Simulation summary

Formula	Symmetry	Functional	Volume [Å³ per atom]	experiment
hexagonal AlPdTh	P-62m	r²SCAN	21	-
Np3Rh4Ge4	Immm	r²SCAN	18	-
KBe2F5	C2	r²SCAN	13	-
rock-salt lanthanum monotelluride	-	r2SCAN+rVV10	34	volume = 32.91 Å³/atom (diffraction)
rhombohedral RbSbTe2	R-3m	r²SCAN	38	-
monoclinic Na2NiO6Os	P21/c	r2SCAN+rVV10	10	-
orthorhombic F8GePd	Imm2	r²SCAN	12	-
cubic LuRhRuSn	F-43m	r²SCAN	17	-
tetragonal CaFeSi	P4/nmm	r²SCAN	19	-
tetragonal O4S4Si2Zr5	I4/mmm	GGA-PBE	15	-
tetragonal potassium tetraperoxovanadate	I-42m	r²SCAN	14	-
CaMg3Mn4O12	Im-3	r2SCAN+U	10	-
tetragonal CoCsH8	I-4m2	r²SCAN	13	-
tetragonal AgB2Rh5Sc2	P4/mmm	r²SCAN	14	-
monoclinic Li3Mn2O6Os	C2/m	r²SCAN	10	-
trigonal cesium hexafluoroosmate(IV)	P-3m1	r²SCAN	19	-
monoclinic CoHMoNaO5	Cc	r2SCAN+U	12	-
triclinic Cl6TcV	P-1	r2SCAN+U	24	-
orthorhombic yttrium scandate	Ibca	r²SCAN	13	-
hexagonal yttrium monotelluride	P63/mmc	GGA-PBE	30	YTe (Fm-3m): volume = 28.57 Å³/atom (diffraction)
RbGeCl3	Pm-3m	r2SCAN+rVV10	28	RbGeCl3 (P21/m): volume = 30.86 Å³/atom (diffraction)
orthorhombic Si6Sr	Cmcm	r²SCAN	19	-
cubic Cu3HMg	Pm-3m	r²SCAN	11	-
trigonal GaO8S2Tl	P321	r²SCAN	15	-